Calculated properties

formula & symmetry & case & method & calculated minimum direct band gap [eV] & experiment \\
\hline
As2 Co1 Mn1 V2 & R3m, rhombohedral & under biaxial strain of -3% in the (11-20) plane & HSEsol & 1.001 & - \\
fluorite TiO2 & Fm-3m & - & LDA & 1.829 & TiO2 (anatase, I41/amd): smallest direct gap 3.98 eV (experiment quoted from earlier work) \\
Pt1 Se4 Sn1 & - & atomically thin sheet & LDA & 1.237 & - \\
ordered Ga0.25Al0.75N & Pm, monoclinic & +1.2% shear deformation between [100] and [010] & HSE06+D3(BJ)-ATM & 4.893 & Ga0.25Al0.75N (alloy, wurtzite, P63mc): band gap 5.25 eV (film, 300 K, deep-UV photoluminescence) \\